Computed values

| Crystal | Symmetry | System | Functional | Bulk elastic modulus [GPa] | experiment |
|---|---|---|---|---|---|
| B1 LaS | - | - | DFT-PBEsol | 90 | bulk modulus = 89 GPa (powder, synchrotron X-ray diffraction in a diamond anvil cell) |
| rock-salt ZrO | - | - | DFT-PBEsol | 222 | - |
| SnCdAs2 | No. 166 | - | PBE+D3(BJ) | 69 | - |
| SnMoSe4 | No. 10 | - | DFT (LDA) | 50 | - |
| NiCo2HfSi4 | No. 6 | - | SevenNet-0 (machine-learned potential) | 152 | - |
| NbTi3Ge4 | Pmmm | - | PET-OMAD-S (machine-learned potential) | 125 | - |
| Hg5CdTe6 | No. 6 | - | Stillinger-Weber (force field) | 42 | - |
| Cd3Be3SSe5 | P3m1 | - | DFT-PBE | 55 | - |
| ordered W0.6Mo0.4C | No. 8 | - | SevenNet-0 (machine-learned potential) | 375 | - |
| Ni4PdPtFe2 | No. 47 | - | EAM (force field) | 166 | - |
| Cd3STe2 | No. 156 | - | Stillinger-Weber (force field) | 48 | - |
| AlSb | - | using the GaSb cell parameters | PET-MAD-S 1.6+D3(BJ) (machine-learned potential) | 57 | unstrained AlSb (zincblende, F-43m): bulk modulus = 58.2 GPa |
| V4CN3 | No. 221 | at 7.5 GPa | DFT-PBEsol | 374 | - |
| LaScTa2O8 | P2 | - | SevenNet-l3i5 (machine-learned potential) | 136 | - |
| In2Cu9Au | No. 156 | - | SevenNet-l3i5 (machine-learned potential) | 107 | - |
| RbF | No. 225 | - | DFT (LDA) | 38 | bulk modulus = 26.2 GPa (NaCl structure, 298 K, adiabatic) |